Compound, Space group, Theory, Bulk elastic modulus [GPa], expt.
MgN2Si, R3m, PBEsol, 159, MgN2Si (Pna21): bulk modulus 184 GPa (powder)